Relaxed structures from a DFT study of Ga on Ta's site in SrBi2Ta2O9 (Cmc21)

They can include metastable forms and reference structures, such as a clean host or a free molecule. Learned potentials proposed many of the starting structures, and made any amorphous part.

A periodic cell (Bi36GaO162Sr18Ta35, charge -1, atomic moments summing to 0.8 μB), relaxed in r2SCAN:
252
Lattice="12.5713 8.3291 0 12.5713 -8.3291 0 0 0 -16.6749" pbc="T T T"
Bi 7.523 -1.206 -16.301
Bi 17.592 -1.212 -16.308
Bi 4.968 1.585 -16.251
Bi 20.13 1.568 -16.28
Bi 7.53 4.335 -16.301
Bi 17.6 4.345 -16.297
O 10.443 -2.687 -15.53
O 14.697 -2.687 -15.518
O 2.148 0.077 -15.474
O 23.002 0.088 -15.532
O 10.462 2.861 -15.525
O 14.696 2.851 -15.514
O 10.867 -5.484 -15.397
O 14.278 -5.49 -15.402
O 10.879 0.059 -15.398
O 14.258 0.058 -15.403
O 10.893 5.615 -15.394
O 14.27 5.598 -15.4
O 6.302 -2.686 -15.104
O 18.81 -2.705 -15.108
O 6.259 0.097 -15.088
O 18.878 0.08 -15.108
O 6.297 2.866 -15.084
O 18.841 2.867 -15.104
O 12.526 -7.173 -14.07
O 12.568 -1.642 -14.09
O 8.632 -0.992 -14.093
O 16.518 -0.988 -14.117
O 21.202 1.796 -14.13
O 3.959 1.895 -14.069
O 12.577 3.914 -14.08
O 8.632 4.556 -14.121
O 16.525 4.556 -14.105
Ta 10.501 -6.932 -14.006
Ga 14.601 -6.898 -14.014
Sr 12.594 -4.188 -13.988
Ta 10.488 -1.382 -14.011
Ta 14.672 -1.37 -14.015
Sr 12.574 1.404 -13.992
Ta 10.483 4.186 -14.013
Ta 14.673 4.185 -14.011
Sr 12.615 6.992 -13.988
Bi 17.602 -4.476 -13.462
Bi 7.553 -4.363 -13.521
Bi 5.025 -1.577 -13.508
Bi 20.094 -1.591 -13.535
Bi 7.583 1.155 -13.512
Bi 17.608 1.197 -13.52
O 10.454 -2.859 -12.74
O 14.684 -2.816 -12.722
O 22.992 -0.089 -12.745
O 2.105 -0.046 -12.706
O 10.454 2.695 -12.747
O 14.696 2.703 -12.737
O 10.856 -5.604 -12.608
O 14.252 -5.565 -12.62
O 10.892 -0.056 -12.621
O 14.257 -0.038 -12.632
O 10.885 5.498 -12.621
O 14.271 5.502 -12.625
O 6.304 -2.883 -12.322
O 18.819 -2.926 -12.35
O 6.289 -0.118 -12.312
O 18.866 -0.124 -12.328
O 6.331 2.631 -12.293
O 18.852 2.664 -12.325
O 16.547 -4.528 -11.387
Sr 12.615 -6.953 -11.26
O 8.62 -4.551 -11.313
Ta 14.657 -4.227 -11.29
O 12.567 -3.915 -11.286
O 3.96 -1.777 -11.337
O 21.188 -1.81 -11.344
Ta 2.114 -1.337 -11.297
O 8.641 0.976 -11.335
O 16.522 0.989 -11.333
O 12.575 1.645 -11.302
O 12.557 7.181 -11.294
Ta 10.471 -4.179 -11.228
Sr 12.589 -1.408 -11.212
Ta 10.488 1.377 -11.232
Ta 14.674 1.378 -11.234
Sr 12.589 4.177 -11.207
Ta 10.467 6.928 -11.239
Bi 7.559 -1.24 -10.735
Bi 17.58 -1.214 -10.727
Bi 5.045 1.511 -10.713
Bi 20.116 1.56 -10.734
Bi 7.553 4.32 -10.713
Bi 17.6 4.344 -10.741
O 10.448 -2.691 -9.962
O 14.681 -2.712 -9.958
O 23.013 0.075 -9.965
O 14.697 2.848 -9.958
O 10.449 2.854 -9.964
O 14.268 0.049 -9.851
O 2.122 0.055 -9.921
O 14.278 5.604 -9.855
O 10.886 -5.499 -9.841
O 14.306 -5.503 -9.84
O 10.89 0.055 -9.839
O 10.864 5.603 -9.841
O 18.844 -2.69 -9.556
O 6.305 -2.691 -9.543
O 6.289 0.076 -9.542
O 18.869 0.088 -9.547
O 6.303 2.852 -9.534
O 18.846 2.865 -9.545
O 16.526 -1.003 -8.563
O 21.206 1.778 -8.553
O 8.622 4.542 -8.556
O 12.581 -7.182 -8.533
Ta 10.486 -6.928 -8.461
Ta 14.678 -6.932 -8.451
O 12.573 -1.635 -8.522
Ta 10.482 -1.375 -8.451
Ta 14.675 -1.396 -8.475
O 8.63 -0.999 -8.548
O 3.963 1.756 -8.536
O 12.568 3.921 -8.532
Ta 10.48 4.18 -8.453
Ta 14.674 4.209 -8.478
O 16.533 4.552 -8.544
Sr 12.59 6.952 -8.459
Sr 12.593 -4.156 -8.446
Sr 12.59 1.401 -8.427
Bi 17.603 -4.352 -7.952
Bi 7.547 -4.347 -7.961
Bi 5.031 -1.576 -7.951
Bi 20.111 -1.564 -7.96
Bi 17.6 1.214 -7.958
Bi 7.554 1.204 -7.942
O 10.462 -2.858 -7.185
O 14.694 -2.853 -7.175
O 2.116 -0.065 -7.157
O 23.041 -0.079 -7.186
O 10.457 2.695 -7.185
O 14.679 2.713 -7.185
O 10.886 -5.608 -7.063
O 14.271 -5.603 -7.061
O 10.88 -0.053 -7.06
O 14.279 -0.053 -7.074
O 10.881 5.497 -7.062
O 14.269 5.509 -7.066
O 6.308 -2.874 -6.763
O 18.844 -2.873 -6.771
O 6.276 -0.097 -6.761
O 18.874 -0.095 -6.768
O 6.308 2.682 -6.756
O 18.851 2.678 -6.768
O 8.634 -4.555 -5.773
O 16.526 -4.553 -5.772
O 3.951 -1.78 -5.773
O 21.204 -1.774 -5.782
O 8.629 1.004 -5.772
O 16.53 1.01 -5.776
Sr 12.579 -6.952 -5.651
Ta 10.483 -4.177 -5.674
Ta 14.675 -4.177 -5.672
O 12.578 -3.917 -5.746
Sr 12.589 -1.39 -5.654
Ta 10.48 1.379 -5.672
Ta 14.677 1.384 -5.681
O 12.573 1.632 -5.748
Sr 12.588 4.154 -5.652
Ta 10.483 6.933 -5.674
Ta 14.673 6.93 -5.669
O 12.577 7.184 -5.744
Bi 7.542 -1.214 -5.169
Bi 17.599 -1.204 -5.176
Bi 5.034 1.565 -5.172
Bi 20.123 1.566 -5.181
Bi 7.541 4.342 -5.175
Bi 17.602 4.339 -5.175
O 10.459 -2.693 -4.408
O 14.693 -2.702 -4.398
O 2.123 0.07 -4.387
O 23.03 0.084 -4.408
O 10.463 2.86 -4.406
O 14.685 2.853 -4.398
O 10.887 -5.496 -4.278
O 14.271 -5.503 -4.284
O 10.881 0.057 -4.282
O 14.278 0.053 -4.29
O 10.884 5.61 -4.28
O 14.269 5.603 -4.282
O 6.299 -2.681 -3.982
O 18.848 -2.675 -3.99
O 6.272 0.096 -3.981
O 18.876 0.099 -3.988
O 6.302 2.872 -3.977
O 18.851 2.869 -3.99
O 12.578 -7.19 -2.968
O 12.575 -1.63 -2.97
O 8.629 -0.999 -2.993
O 16.527 -1.002 -2.992
O 3.951 1.777 -2.988
O 21.208 1.779 -2.994
O 12.576 3.921 -2.959
O 16.531 4.546 -2.995
O 8.63 4.553 -2.992
Ta 10.486 -6.928 -2.887
Ta 14.671 -6.926 -2.884
Sr 12.585 -4.149 -2.862
Ta 10.477 -1.373 -2.895
Ta 14.677 -1.383 -2.883
Sr 12.586 1.4 -2.878
Ta 10.481 4.182 -2.892
Ta 14.675 4.197 -2.875
Sr 12.59 6.95 -2.851
Bi 7.545 -4.343 -2.398
Bi 17.586 -4.347 -2.387
Bi 5.018 -1.567 -2.389
Bi 20.114 -1.565 -2.401
Bi 7.528 1.218 -2.383
Bi 17.606 1.215 -2.4
O 10.46 -2.859 -1.633
O 14.688 -2.847 -1.616
O 2.122 -0.066 -1.607
O 23.027 -0.091 -1.632
O 10.454 2.695 -1.63
O 14.693 2.701 -1.619
O 10.89 -5.613 -1.494
O 14.267 -5.597 -1.509
O 10.881 -0.055 -1.502
O 14.268 -0.047 -1.506
O 10.886 5.497 -1.499
O 14.288 5.509 -1.499
O 6.303 -2.868 -1.204
O 18.842 -2.871 -1.209
O 6.265 -0.1 -1.204
O 18.871 -0.1 -1.212
O 6.282 2.679 -1.189
O 18.846 2.684 -1.209
O 8.627 -4.553 -0.221
O 16.529 -4.561 -0.215
O 12.572 -3.912 -0.184
O 3.961 -1.765 -0.202
O 21.202 -1.795 -0.211
O 8.626 1.007 -0.207
O 16.522 0.999 -0.211
O 12.574 1.642 -0.189
O 12.578 7.198 -0.172
Ta 10.477 -4.176 -0.114
Ta 14.668 -4.207 -0.073
Sr 12.581 -1.4 -0.097
Ta 2.119 -1.341 -0.054
Ta 10.477 1.38 -0.116
Ta 14.673 1.38 -0.116
Sr 12.591 4.17 -0.093
Ta 10.479 6.933 -0.109
Sr 12.607 -6.941 -0.041

A periodic cell (Bi36GaO162Sr18Ta35, charge +1, atomic moments summing to 0.9 μB), relaxed in r2SCAN with forces of up to 0.19 eV/Å left:
252
Lattice="12.5713 8.3291 0 12.5713 -8.3291 0 0 0 -16.6749" pbc="T T T"
Bi 5.108 1.52 -16.506
Bi 7.552 -1.207 -16.286
Bi 17.578 -1.182 -16.314
Bi 20.102 1.574 -16.314
Bi 7.531 4.342 -16.293
Bi 17.602 4.356 -16.297
O 10.454 -2.701 -15.522
O 14.714 -2.689 -15.53
O 22.974 0.069 -15.522
O 14.707 2.841 -15.499
O 10.462 2.85 -15.518
O 10.844 -5.513 -15.398
O 14.379 -5.495 -15.406
O 14.264 0.05 -15.401
O 2.091 0.072 -15.427
O 10.889 0.05 -15.403
O 10.872 5.6 -15.399
O 14.267 5.592 -15.406
O 6.33 -2.695 -15.106
O 18.819 -2.707 -15.068
O 6.254 0.119 -15.137
O 18.883 0.072 -15.107
O 6.2 2.851 -15.122
O 18.826 2.865 -15.109
O 12.485 -7.214 -14.06
Ga 14.324 -6.851 -14.133
O 12.574 -1.646 -14.082
O 8.623 -0.995 -14.147
O 16.529 -1.007 -14.117
O 21.146 1.762 -14.104
O 12.579 3.923 -14.077
O 8.621 4.539 -14.116
O 16.527 4.559 -14.106
Sr 12.568 -4.159 -13.999
Ta 10.473 -1.376 -14.017
Ta 14.676 -1.381 -14.017
Sr 12.576 1.396 -13.992
Ta 22.997 1.393 -14.01
Ta 10.469 4.169 -14.017
Ta 14.673 4.18 -14.018
Sr 12.545 6.932 -14.026
Bi 7.546 -4.357 -13.519
Bi 17.664 -4.211 -13.527
Bi 5.043 -1.586 -13.491
Bi 20.123 -1.522 -13.542
Bi 7.529 1.223 -13.541
Bi 17.603 1.206 -13.517
O 3.497 0.562 -13.072
O 14.315 -5.615 -12.664
O 10.439 -2.855 -12.745
O 14.702 -2.841 -12.732
O 22.976 -0.098 -12.744
O 2.265 0.027 -12.727
O 10.471 2.697 -12.739
O 14.683 2.728 -12.712
O 10.823 -5.613 -12.625
O 10.873 -0.061 -12.624
O 14.277 -0.043 -12.633
O 10.887 5.497 -12.619
O 14.282 5.542 -12.639
O 6.243 2.661 -12.382
O 6.32 -2.888 -12.305
O 18.864 -2.861 -12.349
O 6.295 -0.108 -12.341
O 18.886 -0.096 -12.331
O 18.834 2.681 -12.317
O 3.934 -1.763 -11.389
O 12.667 7.262 -11.413
O 8.611 -4.554 -11.314
O 16.547 -4.531 -11.27
Ta 14.687 -4.243 -11.294
O 12.557 -3.955 -11.334
O 21.206 -1.775 -11.303
O 8.62 1.015 -11.341
O 16.526 0.995 -11.333
O 12.577 1.613 -11.304
Sr 12.561 -6.909 -11.223
Ta 10.463 -4.177 -11.235
Sr 12.587 -1.422 -11.217
Ta 10.471 1.362 -11.235
Ta 14.673 1.367 -11.231
Sr 12.57 4.11 -11.234
Ta 10.469 6.919 -11.244
Ta 14.644 6.837 -11.134
Bi 7.549 -1.216 -10.738
Bi 17.591 -1.209 -10.719
Bi 5.026 1.582 -10.73
Bi 20.121 1.562 -10.739
Bi 7.576 4.335 -10.697
Bi 17.626 4.306 -10.741
O 10.465 -2.699 -9.963
O 14.645 -2.732 -9.965
O 2.152 0.058 -9.967
O 23.081 0.063 -9.969
O 10.473 2.857 -9.975
O 14.268 -5.525 -9.856
O 14.688 2.84 -9.945
O 10.956 5.614 -9.86
O 10.871 -5.503 -9.841
O 10.868 0.048 -9.841
O 14.278 0.04 -9.849
O 14.245 5.574 -9.81
O 18.86 -2.68 -9.554
O 6.3 -2.688 -9.546
O 6.273 0.087 -9.543
O 18.871 0.095 -9.541
O 6.326 2.869 -9.541
O 18.846 2.859 -9.542
O 16.528 -1.027 -8.579
O 21.202 1.748 -8.562
O 3.955 1.778 -8.562
O 8.66 4.567 -8.612
O 12.587 -7.188 -8.526
Ta 10.482 -6.932 -8.455
Ta 14.671 -6.926 -8.455
Sr 12.589 -4.156 -8.451
O 12.571 -1.625 -8.514
Ta 10.471 -1.382 -8.452
Ta 14.673 -1.41 -8.477
O 8.621 -1.013 -8.543
O 12.586 3.889 -8.507
Ta 10.513 4.17 -8.459
O 16.516 4.543 -8.55
Sr 12.584 1.361 -8.425
Ta 14.684 4.123 -8.404
Sr 12.561 6.96 -8.381
Bi 7.548 -4.344 -7.956
Bi 17.604 -4.339 -7.962
Bi 5.04 -1.571 -7.963
Bi 20.12 -1.553 -7.96
Bi 7.549 1.2 -7.958
Bi 17.601 1.206 -7.952
O 10.46 -2.864 -7.185
O 14.694 -2.869 -7.181
O 2.121 -0.09 -7.186
O 23.04 -0.09 -7.186
O 10.448 2.697 -7.19
O 14.722 2.671 -7.16
O 10.882 -5.617 -7.065
O 14.282 -5.615 -7.064
O 10.869 -0.058 -7.06
O 14.297 -0.071 -7.063
O 10.88 5.492 -7.063
O 14.272 5.481 -7.053
O 6.307 -2.877 -6.765
O 18.86 -2.879 -6.777
O 6.276 -0.102 -6.763
O 18.872 -0.101 -6.765
O 6.301 2.674 -6.774
O 18.845 2.676 -6.77
O 8.629 -4.56 -5.779
O 16.529 -4.556 -5.769
O 3.955 -1.78 -5.766
O 21.199 -1.778 -5.776
O 8.626 1.001 -5.758
O 12.58 1.623 -5.755
Ta 10.479 -4.182 -5.675
Ta 14.678 -4.18 -5.671
O 12.577 -3.93 -5.746
Sr 12.579 -1.404 -5.661
O 16.534 0.987 -5.744
Ta 10.476 1.372 -5.673
Ta 10.475 6.925 -5.665
Ta 14.68 6.925 -5.667
O 12.576 7.181 -5.743
Sr 12.577 -6.953 -5.644
Ta 14.68 1.347 -5.646
Sr 12.578 4.146 -5.627
Bi 7.544 -1.229 -5.193
Bi 17.602 -1.214 -5.181
Bi 5.038 1.564 -5.187
Bi 20.118 1.563 -5.18
Bi 7.557 4.337 -5.191
Bi 17.596 4.333 -5.185
O 10.45 -2.702 -4.405
O 14.692 -2.708 -4.398
O 2.121 0.065 -4.386
O 23.021 0.078 -4.405
O 14.688 2.837 -4.383
O 10.474 2.856 -4.405
O 10.877 -5.505 -4.284
O 14.272 -5.511 -4.286
O 14.26 0.036 -4.276
O 10.879 0.054 -4.281
O 10.882 5.604 -4.279
O 14.273 5.598 -4.282
O 6.294 -2.686 -3.993
O 18.86 -2.684 -3.994
O 6.283 0.084 -3.99
O 18.874 0.088 -3.985
O 6.319 2.858 -3.999
O 18.84 2.865 -3.99
O 12.566 -7.193 -2.957
O 12.568 -1.637 -2.973
O 8.628 -0.991 -2.98
O 16.523 -1.017 -2.987
O 3.954 1.777 -2.968
O 21.192 1.782 -2.994
O 8.626 4.544 -2.992
O 16.531 4.57 -2.991
Ta 10.468 -6.93 -2.896
Ta 14.675 -6.923 -2.887
Sr 12.572 -4.157 -2.869
Ta 10.484 -1.377 -2.895
Ta 14.673 -1.386 -2.885
Sr 12.579 1.403 -2.868
O 12.583 3.928 -2.946
Ta 10.474 4.176 -2.889
Ta 14.674 4.197 -2.868
Sr 12.586 6.947 -2.854
Bi 7.58 1.193 -2.464
Bi 7.536 -4.334 -2.409
Bi 17.599 -4.309 -2.44
Bi 5.006 -1.588 -2.414
Bi 20.118 -1.571 -2.403
Bi 17.603 1.212 -2.416
O 10.47 -2.86 -1.623
O 14.658 -2.851 -1.621
O 23.005 -0.086 -1.623
O 2.106 -0.049 -1.586
O 10.464 2.692 -1.627
O 14.708 2.707 -1.605
O 10.871 -5.61 -1.504
O 14.254 -5.594 -1.517
O 10.888 -0.058 -1.502
O 14.27 -0.051 -1.506
O 10.873 5.498 -1.503
O 14.295 5.521 -1.493
O 18.847 -2.879 -1.212
O 6.299 -2.845 -1.214
O 18.873 -0.089 -1.213
O 6.248 -0.031 -1.21
O 6.31 2.674 -1.249
O 18.829 2.697 -1.215
O 16.538 -4.526 -0.318
O 8.617 -4.546 -0.22
O 12.577 -3.948 -0.151
O 21.182 -1.821 -0.195
O 3.954 -1.726 -0.194
O 8.631 1.003 -0.222
O 16.523 0.971 -0.201
O 12.584 1.64 -0.184
O 12.557 7.192 -0.17
Sr 12.561 -6.941 -0.115
Ta 10.468 -4.181 -0.115
Ta 14.695 -4.189 -0.112
Sr 12.58 -1.415 -0.095
Ta 2.109 -1.337 -0.05
Ta 10.476 1.371 -0.119
Ta 14.671 1.371 -0.113
Sr 12.586 4.167 -0.099
Ta 10.459 6.924 -0.116

A periodic cell (Bi16GaO72Sr8Ta15), relaxed in r2SCAN with forces of up to 0.30 eV/Å left:
112
Lattice="0 0 -11.1166 0 11.1055 -5.5583 12.5713 -2.7764 0" pbc="T T T"
O 10.397 8.416 -15.521
O 1.726 8.35 -15.41
O 6.328 8.444 -15.106
O 12.557 3.932 -14.073
O 8.634 4.567 -14.128
O 3.966 7.295 -14.092
Ta 10.5 4.185 -13.999
Ta 2.115 6.926 -13.992
Sr 0.035 9.732 -13.985
Bi 5.022 9.565 -13.563
Bi 5.034 4.022 -13.529
Bi 7.571 6.791 -13.485
O 10.46 2.698 -12.741
O 2.084 5.494 -12.686
O 10.377 8.23 -12.739
O 1.678 2.727 -12.603
O 10.872 5.505 -12.611
O 1.69 8.293 -12.628
O 6.363 2.724 -12.375
O 6.276 5.483 -12.305
O 6.314 8.264 -12.321
O 3.962 3.777 -11.408
O 8.624 1.022 -11.337
O 0.001 4.402 -11.251
O 8.61 6.495 -11.284
O 3.95 9.339 -11.34
Ta 2.098 9.755 -11.28
Sr 0.013 1.416 -11.174
Ta 10.481 1.391 -11.211
Ta 2.114 4.089 -11.189
Sr 0.017 6.935 -11.209
Ta 10.471 6.937 -11.213
O 12.522 7.173 -11.232
Bi 5.068 1.507 -10.939
Bi 5.019 7.189 -10.771
Bi 7.584 -1.18 -10.723
Bi 7.512 4.359 -10.735
O 10.44 2.871 -9.95
O 2.157 0.06 -9.908
O 2.177 5.611 -9.931
O 1.696 8.373 -9.853
O 10.423 8.412 -9.948
O 10.838 0.063 -9.824
O 1.759 2.822 -9.792
O 10.853 5.597 -9.822
O 6.265 0.128 -9.588
O 6.319 8.442 -9.562
O 6.166 2.847 -9.545
O 6.237 5.635 -9.495
O 3.393 0.627 -9.228
O 8.595 -0.973 -8.555
O 12.495 -1.632 -8.524
O 8.624 4.553 -8.491
O 0.015 6.677 -8.534
Ta 2.104 6.945 -8.504
O 3.955 7.362 -8.529
Sr 0.011 9.746 -8.477
Ta 10.451 -1.375 -8.432
Ga 1.822 1.45 -8.357
Sr 0.013 4.161 -8.408
Ta 10.479 4.193 -8.436
Bi 7.514 1.264 -7.999
Bi 5.083 4.156 -7.975
Bi 7.586 6.809 -7.974
Bi 5.062 9.543 -7.991
O 10.477 2.694 -7.178
O 10.506 8.242 -7.183
O 1.966 -0.017 -7.077
O 2.12 5.546 -7.122
O 1.672 8.303 -7.08
O 10.847 -0.069 -7.037
O 1.769 2.777 -7.044
O 10.946 5.512 -7.049
O 6.25 -0.054 -6.806
O 6.237 2.699 -6.82
O 6.296 5.496 -6.778
O 6.327 8.253 -6.779
O 8.608 1.027 -5.773
O 8.648 6.555 -5.807
Ta 10.472 1.383 -5.665
O 12.557 1.609 -5.722
O 4 3.865 -5.68
Ta 2.14 4.137 -5.689
Ta 10.493 6.941 -5.663
O 3.97 9.362 -5.749
Ta 2.107 9.62 -5.732
Sr 0.04 1.396 -5.647
Sr 0.023 6.89 -5.644
O 0.056 10.03 -5.621
Bi 7.548 -1.157 -5.228
Bi 5.029 1.625 -5.165
Bi 5.056 7.137 -5.166
Bi 7.603 4.363 -5.138
O 10.441 2.865 -4.4
O 2.072 5.603 -4.351
O 2.128 0.035 -4.32
O 10.857 0.058 -4.268
O 1.732 2.82 -4.27
O 10.886 5.611 -4.287
O 6.28 0.118 -4.007
O 6.336 2.885 -3.998
O 6.319 5.682 -3.99
O 8.624 -0.996 -2.968
O 0.004 1.161 -2.976
Ta 10.48 -1.359 -2.883
Ta 2.111 1.401 -2.886
O 3.967 1.795 -2.945
Sr 0.029 4.174 -2.871
Bi 7.607 1.219 -2.44
O 2.116 -0.048 -1.568
O 10.881 -0.051 -1.485
O 6.3 -0.055 -1.235

A periodic cell (Bi16GaO72Sr8Ta15, charge +2), relaxed in r2SCAN with forces of up to 0.33 eV/Å left:
112
Lattice="0 0 -11.1166 0 11.1055 -5.5583 12.5713 -2.7764 0" pbc="T T T"
O 10.409 8.418 -15.531
O 1.761 8.357 -15.414
O 6.356 8.419 -15.073
O 8.653 4.561 -14.132
O 0.005 6.712 -14.085
Ta 10.526 4.18 -14.005
Ta 2.13 6.912 -14.003
O 3.983 7.315 -14.036
Sr 0.052 9.713 -14.008
Bi 7.561 6.784 -13.569
Bi 4.99 9.466 -13.484
Bi 5.082 3.865 -13.399
O 10.488 2.672 -12.765
O 10.345 8.222 -12.753
O 2.099 5.498 -12.687
O 1.696 2.738 -12.634
O 10.893 5.49 -12.615
O 1.697 8.3 -12.64
O 6.247 2.47 -12.25
O 6.363 5.392 -12.343
O 6.313 8.191 -12.319
O 8.659 0.94 -11.386
O 3.979 3.752 -11.416
Bi 4.875 0.964 -11.273
O 0.037 4.387 -11.269
O 12.554 7.211 -11.32
O 3.99 9.286 -11.344
Ta 2.153 9.75 -11.311
Sr 0.032 1.375 -11.187
Ta 10.49 1.372 -11.229
Ta 2.068 4.114 -11.181
O 8.658 6.409 -11.235
Sr 0.06 6.93 -11.219
Ta 10.561 6.941 -11.226
Bi 7.62 -1.204 -10.709
Bi 7.722 4.529 -10.731
Bi 5.048 7.037 -10.75
O 10.469 2.869 -9.991
O 10.439 8.409 -9.976
O 2.125 0.069 -9.901
O 2.162 5.593 -9.924
O 1.725 8.375 -9.867
O 10.879 0.053 -9.845
O 1.76 2.794 -9.828
O 10.944 5.603 -9.842
O 6.227 0.174 -9.739
O 6.337 8.374 -9.577
O 4.769 2.494 -9.482
O 6.306 5.581 -9.516
O 8.605 -0.9 -8.568
O 8.671 4.581 -8.561
O 4.002 7.299 -8.569
O 12.499 -1.647 -8.492
Ga 1.878 1.37 -8.465
O 4.001 1.989 -8.496
Ta 10.527 4.185 -8.452
O 0.044 6.685 -8.514
Ta 2.101 6.997 -8.466
Ta 10.485 -1.378 -8.442
Sr 0.039 4.148 -8.431
Sr 0.066 9.731 -8.428
Bi 5.015 9.394 -8.069
Bi 7.589 1.172 -7.893
Bi 7.616 6.788 -7.914
Bi 4.921 4.25 -7.672
O 10.481 2.677 -7.222
O 10.463 8.238 -7.203
O 10.87 -0.069 -7.052
O 2.156 -0.035 -7.15
O 1.754 2.746 -7.076
O 2.167 5.517 -7.149
O 10.919 5.49 -7.061
O 1.765 8.312 -7.072
O 6.268 -0.099 -6.798
O 6.253 2.727 -6.828
O 6.296 8.212 -6.78
O 6.305 5.553 -6.658
O 8.617 1.023 -5.877
O 0.005 4.409 -5.765
O 8.653 6.512 -5.777
O 4.006 9.497 -5.792
Sr 0.055 1.401 -5.687
Ta 10.499 1.39 -5.685
O 3.989 3.888 -5.692
Ta 2.074 4.12 -5.72
Sr 0.065 6.948 -5.652
Ta 10.517 6.932 -5.671
O 0.01 9.963 -5.72
Ta 2.123 9.752 -5.608
Bi 7.563 -1.248 -5.197
Bi 5.062 1.576 -5.183
Bi 5.07 7.128 -5.151
Bi 7.631 4.374 -5.104
O 2.144 0.038 -4.359
O 10.451 2.863 -4.427
O 2.082 5.602 -4.362
O 10.872 0.067 -4.3
O 1.72 2.813 -4.297
O 10.896 5.609 -4.288
O 6.32 0.109 -4.052
O 6.303 5.676 -3.962
O 6.32 2.886 -3.94
O 8.646 -0.97 -3.014
O 0.006 1.149 -3.001
Ta 10.511 -1.369 -2.894
Ta 2.09 1.4 -2.902
O 3.969 1.794 -2.932
Sr 0.038 4.182 -2.882
Bi 7.644 1.152 -2.441
O 2.09 -0.028 -1.583
O 10.924 -0.062 -1.511
O 6.345 -0.203 -1.339

A periodic cell (Bi16GaO72Sr8Ta15, charge +2), relaxed in HSE06 with forces of up to 0.17 eV/Å left:
112
Lattice="0 0 -11.1166 0 11.1055 -5.5583 12.5713 -2.7764 0" pbc="T T T"
O 10.441 8.371 -15.512
O 6.28 8.483 -15.103
O 8.659 4.53 -14.174
O 3.942 7.26 -14.156
O 12.568 3.957 -14.096
Ta 2.085 6.912 -14.056
Sr 12.536 6.897 -14.078
Ta 10.51 4.168 -14.039
Bi 5.032 4.154 -13.461
Bi 7.511 6.856 -13.502
Bi 4.939 9.569 -13.399
O 10.541 2.732 -12.734
O 10.865 5.524 -12.663
O 10.354 8.276 -12.724
O 1.729 8.388 -12.746
O 2.063 5.592 -12.639
O 6.226 2.653 -12.4
O 6.33 5.467 -12.367
O 6.246 8.221 -12.325
O 0.082 10.04 -11.51
O 8.644 1.073 -11.425
O 3.987 3.902 -11.418
O 3.903 9.262 -11.351
Sr 0.014 1.428 -11.278
Ta 10.482 1.363 -11.266
O 0.048 4.311 -11.31
Sr 0.017 6.853 -11.294
Ta 10.482 6.915 -11.258
Ta 2.127 4.142 -11.201
O 8.662 6.527 -11.231
Ta 2.025 9.612 -11.188
Bi 5.103 1.586 -10.894
Bi 7.511 -1.197 -10.699
Bi 7.572 4.431 -10.663
Bi 4.957 7.186 -10.684
O 10.557 2.82 -9.967
O 10.576 8.369 -9.953
O 10.865 0.011 -9.902
O 1.856 2.725 -9.915
O 2.106 5.541 -9.855
O 11.01 5.59 -9.908
O 1.643 8.287 -9.924
O 2.142 -0.031 -9.739
O 6.301 0.211 -9.647
O 6.228 8.501 -9.573
O 6.189 2.928 -9.545
O 6.251 5.661 -9.504
O 8.7 4.571 -8.661
O 8.611 -0.965 -8.635
O 3.914 7.382 -8.604
O 12.498 -1.695 -8.462
Ta 10.448 -1.388 -8.473
Ga 1.756 1.434 -8.527
Sr 12.558 1.386 -8.508
Ta 10.528 4.189 -8.486
O 0.049 6.671 -8.464
Ta 2.071 6.942 -8.38
Sr 0.01 9.752 -8.418
Bi 7.533 1.177 -7.975
Bi 5.097 4.137 -8.008
Bi 7.531 6.832 -7.906
Bi 4.923 9.494 -7.905
O 10.473 2.741 -7.19
O 1.718 2.828 -7.202
O 10.463 8.284 -7.194
O 10.839 -0.028 -7.125
O 10.902 5.531 -7.119
O 2.236 5.574 -7.053
O 1.72 8.363 -7.121
O 6.363 -0.198 -6.891
O 2.496 0.301 -6.938
O 3.835 0.743 -6.866
O 6.087 2.516 -6.839
O 6.333 5.391 -6.828
O 6.246 8.23 -6.797
O 8.639 1.034 -5.814
O 0.018 4.397 -5.81
O 8.641 6.569 -5.822
O 3.936 9.342 -5.777
Sr 12.531 -1.382 -5.726
Ta 10.463 1.383 -5.716
Ta 2.03 4.059 -5.741
Sr 0.016 6.927 -5.689
Ta 10.491 6.946 -5.71
O 0.017 10.005 -5.739
O 3.917 3.608 -5.631
Ta 2.096 9.78 -5.589
Bi 7.464 -1.185 -5.218
Bi 4.981 1.78 -5.164
Bi 7.633 4.422 -5.077
Bi 4.989 7.193 -5.09
O 1.603 2.734 -4.376
O 10.5 2.815 -4.399
O 10.869 5.579 -4.356
O 1.701 8.307 -4.37
O 1.989 -0.1 -4.278
O 10.889 0.027 -4.342
O 2.06 5.508 -4.323
O 6.177 0.243 -4.196
O 6.287 2.974 -4.013
O 6.347 5.746 -3.998
O 3.899 1.685 -3.353
O 8.619 -0.993 -3.026
Ta 10.443 -1.355 -2.936
O 0.032 1.167 -2.9
Ta 2.017 1.383 -2.927
Sr 0.026 4.177 -2.912
Bi 7.506 1.224 -2.421
O 10.87 -0.033 -1.565
O 1.828 2.792 -1.609
O 2.165 0.048 -1.499
O 6.208 -0.029 -1.265
